Computed values

[HSE06] ZrSi3O8 (R3m): calculated direct band gap = 6.057 eV
[HSEsol] SnGeS2, sheet: calculated direct band gap = 2.479 eV
[GW (G0W0@PBE)] wurtzite AlAs (#186), uniaxial [11-20] strain of -3.6%: calculated direct band gap = 2.394 eV; vs lab value: unstrained AlAs (zincblende, F-43m): smallest direct gap = 3.03 eV (300 K, excitonic gap, photoluminescence)
[GW (G0W0@PBE)] HfO2 (P42/nmc): calculated direct band gap = 6.430 eV; vs lab value: HfO2 (monoclinic, P21/c): smallest direct gap = 5.61 eV (powder, 300 K, diffuse reflectance)
[WC] BAl2N3 (#71): calculated direct band gap = 3.583 eV
[PBE0@PBE] YAgCs2F6 (#225): calculated direct band gap = 6.457 eV
[GFN1-xTB (tight binding)] AlB4N5 (#160), -2% equibiaxial strain in (10-10): calculated direct band gap = 1.441 eV
[non-SCC DFTB (tight binding)] c-BN, uniaxial [110] strain of -1.2%: calculated direct band gap = 8.715 eV; vs lab value: BN (hexagonal layered, P63/mmc): smallest direct gap = 6.36 eV (film, 300 K, photocurrent excitation spectroscopy)